Simulation summary

We ran HSE06 on Na$_{16}$Pt$_{7}$TiH$_{16}$F$_{64}$ [#12] and found that its calculated band gap is 4.77 eV.
When Zn$_{5}$Se$_{4}$S [#160] is calculated with DD-RSH-CAM with spin-orbit coupling, the calculated band gap is 2.94 eV. As measured, ZnS0.2Se0.8 (P63mc) has a band gap of 2.84 eV (nanostructure, UV-vis absorption edge).
When Bi$_{7}$Ga$_{16}$TaS$_{32}$ [#79] is calculated with r²SCANh, the calculated band gap is 1.82 eV.
We ran r²SCAN on KCdCl3 [Pnma] and found that its calculated band gap is 4.31 eV.
We ran HSE06 on Ti$_{9}$C$_{2}$N$_{4}$ [#165] and found that its calculated band gap is 0.00 eV.
When fergusonite PrNbO$_{4}$ is calculated with HSE06 (remark: 4f levels left out), the calculated band gap is 5.31 eV.
We ran DD-RSH-CAM with spin-orbit coupling on Rb$_{6}$CdO$_{4}$ [#186] and found that its calculated band gap is 4.31 eV.
We ran HSE06 on AcSb [#225] (remark: without spin-orbit coupling) and found that its calculated band gap is 0.10 eV.